Computed values

With PET-MAD-S 1.6 (machine-learned potential), we obtain for Pb6 S5 Se1 (P-6m2, No. 187) (remark: without LO-TO splitting) a highest zone-center phonon of 240 cm⁻¹.
With HSE06@PBE, we obtain for K2PdC2 (P-3m1) (on the lattice of Rb2PdC2) a calculated smallest direct gap of 2.217 eV. In experiments on unstrained K2PdC2 (P-3m1), the smallest direct gap is 2.55 eV (powder, diffuse reflectance).
Calculations on C2 Cr1 Ta1 (R-3m, No. 166) with DFT-PBEsol yield a bulk modulus of 293 GPa.
With WC, we obtain for ZrCo6Ge6 (P6/mmm) (+0.8% biaxial strain in the (11-20) plane) a volume of 13.1 Å³ per atom. When unstrained ZrCo6Ge6 (P6/mmm) is measured, the volume is 13.32 Å³/atom (diffraction).
Calculations on a two-dimensional (2D) nanosheet of Hf1 S2 (uniaxial ε = -1% along the shortest lattice translation) with DFT-PBE yield a calculated smallest direct gap of 2.017 eV.
With LDA (VWN), we obtain for L10 AuAg (P4/mmm) a calculated band gap of 0.00 eV.
With DFT-PBEsol, we obtain for Hf2 O8 Ti1 Zr1 (P2, No. 3) a volume of 13.3 Å³ per atom.
With PBE+D3(BJ), we obtain for In4TeSeS2 (P3m1) (P3m1 order with 25% unlike pairs) a volume of 29.3 Å³ per atom.
Calculations on Cu7 Ni1 (C2/m, No. 12) (+2.4% (001) biaxial strain, out-of-plane dimension fixed) with DFT-PBEsol yield a mean distance to the nearest neighbour of 2.528 Å, a shortest distance from Cu to its first shell of neighbours of 2.525 Å and a longest distance from Cu to its first shell of neighbours of 2.608 Å.
With PBE+U, we obtain for Fe2 Ni1 O8 P2 (P2₁/c, No. 14) a magnetic moment of 0.00 μB per atom.
Calculations on Ir1 Sn2 (Fm-3m, No. 225) (at a pressure of 2 GPa) with SCAN yield a calculated band gap of 0.00 eV. Measurements on Ir1 Sn2 (Fm-3m) at ambient pressure find a band gap of 0 eV (a metal, no gap).
With PET-OMat-S (machine-learned potential), we obtain for O3 V1 Y1 (Pm-3m, No. 221) (remark: not the ground state) a longitudinal speed of sound in a polycrystal of 6.859 km/s, a transverse speed of sound in a polycrystal of 3.323 km/s and an elastic Debye temperature of 488.7 K.